We ran DFT (r2SCAN) on the (001) surface of Y<sub>2</sub>Ir<sub>2</sub>Al [Immm] and found that its E<sub>surf</sub> is 1.27 J m⁻².

When BiMn<sub>2</sub>O<sub>6</sub> [P-31m] is calculated with hybrid DFT (HSE06), the calculated lowest direct bandgap is 1.85 eV, the density is 6.97 g/cm^3 and the ΔE vs. competing phases is 19 meV atom⁻¹.

When Tc<sub>2</sub>FeSi [Fm-3m] is calculated with DFT (r2SCAN), the net spin moment is 0.00 Bohr magnetons per atom.

We ran DFT (r2SCAN) on Sc<sub>2</sub>PTe [R-3m] and found that its atomic volume is 21.9 Å³/atom.

When Mg<sub>2</sub>In<sub>6</sub>Sn [C2/m] is calculated with r2SCAN+rVV10, the calculated band gap is 0.00 eV.

We ran DFT (r2SCAN) on the (001) surface of Ru<sub>2</sub>VIn [P4/mmm] and found that its vacuum work function is 4.16 eV.

When Y<sub>3</sub>Ag [Pnma] is calculated with DFT (r2SCAN), the K<sub>0</sub> is 47 GPa.

We ran DFT (r2SCAN) on Lu<sub>2</sub>GeO<sub>5</sub> [C2/c] and found that its density is 7.73 g/cm^3, its ΔE vs. competing phases is 19 meV atom⁻¹ and its cohesive energy is 6.48 eV atom⁻¹.

When ZrTiC [Imma] is calculated with DFT (r2SCAN), the density is 5.43 g/cm^3, the ΔE vs. competing phases is 34 meV atom⁻¹, the cohesive energy is 6.71 eV atom⁻¹ and the DOS at the Fermi level is 0.34 per eV per atom.

When the (01-12) surface of ilmenite-type MgSnO<sub>3</sub> is calculated with the study of adsorption in HSE06 (starting from r2SCAN+rVV10's structures), the HSE06 adsorption energy of H is -0.75 eV.

When CaAuO<sub>2</sub> [C2/m] is calculated with DFT (r2SCAN), the atomic volume is 14.0 Å³/atom.

When Mn5SiB2 [I4/mcm] is calculated with DFT-PBEsol, the largest site-resolved magnetic moment is 1.27 μ_B, the magnetization is 1.00 T, the Fermi-level spin polarization magnitude is 18 % and the energy gain of the FM state over the most stable alternative spin configuration is 18 meV per magnetic atom. As measured, Mn5SiB2 (I4/mcm) has a saturation moment per atom of 0.7664 μB (polycrystal, 5 K, SQUID magnetometry).